First-principles data

compound	space group	system	theory	remark	result	experimental value
SrCaPI	R3m	substitutional lanthanum impurity at the calcium site (La_Ca), sublattice concentration 1/7	HSE	doubtful	total magnetization of the cell 0.250 μB; highest spin magnetic moment among all atomic sites 0.033 μB	-
LiTl2SbCl6	C2/m	Ti substituting for Sb, 1 in 4	HSE06+SOC	-	computed largest Eg near the Fermi energy 2.910 eV; computed HOMO-LUMO energy gap ΔEHL 2.910 eV; total magnetization of the cell 0.999 μB; highest spin magnetic moment among all atomic sites 0.896 μB; largest magnitude of the atomic orbital moment μL 0.031 μB	-
(010) InAl4PAs4 surface	Cm	4.0 Å slab	r²SCAN	-	CBM depth below vacuum 3.6 eV	-
HfTaB4	P6/mmm	neutral tantalum vacancy (V_Ta), cell size N_atoms = 54	GAM	-	DOS within ~0.4 eV of EF 0.169 states/eV per atom	-
(11-20) Sc4Ru2PdGa surface	R-3m	11.4 Å slab	HSEsol	doubtful: it includes the strain energy of another functional's geometry	surface energy per unit area 1.8 J m⁻²	-
In2AsPS2	Pm	-	r²SCAN	-	mean atomic volume 21 Å³ per atom	-
CaMn2Bi2	P2_1/m	-	PBEsol+SOC	not the ground state	DOS within ~0.2 eV of EF 0.698 states/eV per atom; highest spin magnetic moment among all atomic sites 3.409 μB; largest magnitude of the atomic orbital moment μL 0.070 μB	CaMn2Bi2 (trigonal CaAl2Si2-type, P-3m1): ordered moment = 3.85 μB (for Mn, neutron diffraction)
ZrTiTa2Si8	Amm2	neutral Ta vacancy, 36-atom cell, from the pure elements	r²SCAN	-	defect formation enthalpy ΔHf 1.1 eV	-
TiCr2	Fd-3m	Y substituting for Cr, 1 in 16	r2SCAN+rVV10	-	DOS within ~0.4 eV of EF 0.755 states/eV per atom	-
Ba3Ti2MnO9	P-3m1	neutral lithium interstitial (Li_i), 45-atom supercell, elemental reference states	HSE	doubtful: it includes the strain energy of another functional's geometry	defect formation enthalpy ΔHf -0.9 eV	-
monoclinic molybdenum ditelluride	-	-	PBEsol+DMFT	-	largest lasting magnetic moment of any d shell in the paramagnetic regime 0.085 μB; max. d-shell μ_inst 1.753 μB; quasiparticle mass enhancement factor m*/mb 1.063	-
(101) Hf4CuGa surface	P4/mcc	8.1 Å slab	BEEF-vdW	doubtful: it includes the strain energy of another functional's geometry	surface energy per unit area 1.8 J m⁻²	-
(100) W2B3 surface	Imm2	6.1 Å slab	N12	doubtful: it includes the strain energy of another functional's geometry	surface energy per unit area 3.9 J m⁻²	-
beta-Mn-type Mo3Al2C	-	substitutional chromium impurity at the molybdenum site (Cr_Mo), sublattice concentration 1/12	HSE	doubtful	substitution energy E_sub 0.1 eV	-
TlNiGaF6	P312	neutral fluorine vacancy (V_F), cell size N_atoms = 27	BEEF-vdW	-	total magnetization of the cell 5 μB; highest spin magnetic moment among all atomic sites 1.691 μB	-
ZnCd4S4Se	P1	-	Stillinger-Weber (force field)	-	polycrystalline transverse sound velocity 2.803 km/s; Debye temperature from elastic constants 319.5 K	-
Hf2Cu2GeSiSb2	P-4m2	-	r²SCAN	-	mean atomic volume 18 Å³ per atom	-
Zr8N2O	C2/m	neutral zirconium vacancy (V_Zr) (3-fold site), cell size N_atoms = 33	BEEF-vdW	-	DOS within ~0.4 eV of EF 0.728 states/eV per atom	-
(110) FePt4Pd4 surface	I4/mmm	5.8 Å slab	r²SCAN	-	DOS within ~0.2 eV of EF 1.063 states/eV per atom; spin polarization near the Fermi level -9.39 %; highest spin magnetic moment among all atomic sites 3.582 μB	-
(11-20) ordered Hf0.5Zr0.5N surface	P-6m2	4.7 Å slab	r²SCAN	-	nearest-neighbor distance averaged over all atoms 2.105 Å; film thickness measured between the outermost atomic centers 3.055 Å; shortest interatomic distance d_min 2.042 Å	-
(11-20) Ga3NPSb surface	P3m1	3.7 Å slab	PET-MAD-S 1.6 (machine-learned potential)	-	surface energy per unit area 0.2 J m⁻²	-
VCoAs	-	thin (110)-oriented layer, around 8 Å in thickness, indices relative to the ordered structure's axes	GGA-PBEsol	-	highest spin magnetic moment among all atomic sites 0.000 μB	-
HfNbPd	P4/nmm	-	LDA	-	DOS within ~0.2 eV of EF 0.726 states/eV per atom	-
Mg3Cd4S6Se	Cm	-	HSE	-	computed largest Eg near the Fermi energy 2.595 eV; computed HOMO-LUMO energy gap ΔEHL 2.595 eV	-